Br4 Ti1 (Pa-3, cubic) by r²SCAN => volume 37.8 Å³/atom; vs experiment: volume = 35.67 Å³/atom (diffraction)
tetragonal V5Si3 by vdW-DF3-opt2 => volume 12.8 Å³/atom; vs experiment: volume = 13.21 Å³/atom (diffraction)